With HSE06+D3, we obtain for Ga8Se5S3 (P3m1) (at 2 GPa) a volume of 22.3 Å³ per atom. Calculations on niobium metal (Nb) (Cccm) with OFR2 yield a volume of 18.1 Å³ per atom. Experimentally, Nb (Im-3m) has a volume of 18.07 Å³/atom (diffraction).